BaIrO3 (Pm-3m): theory against experiment

Lattice constant a. Calculations give 3.961 Å with LDA, 4.012 Å with r2SCAN+rVV10, 4 Å with PBEsol, 4.079 Å with LAK, 4.086 Å with rVV10, 4.033 Å with PBE+D3, 4.015 Å with r2SCANh, 4.023 Å with revTPSS, 4.036 Å with revPBE+D3, 4.027 Å with r2SCAN, 4.007 Å with PBE0, 4.081 Å with PBE, 4.013 Å with vdW-DF-cx and 4.012 Å with HSE06. Experiment gives 4.101 Å (diffraction).

Volume. Calculations give 12.81 Å³/atom with r2SCAN0, 13.57 Å³/atom with LAK, 12.91 Å³/atom with HSE06, 13.59 Å³/atom with PBE, 12.43 Å³/atom with LDA, 13.32 Å³/atom with optB88-vdW, 13.11 Å³/atom with optB86b-vdW, 13.06 Å³/atom with r2SCAN, 12.94 Å³/atom with r2SCAN+D3, 12.86 Å³/atom with PBEsol, 13.07 Å³/atom with vdW-DF3-opt2, 13.02 Å³/atom with revTPSS, 13.43 Å³/atom with B3LYP and 12.87 Å³/atom with PBE0. In the lab it is 13.79 Å³/atom (diffraction).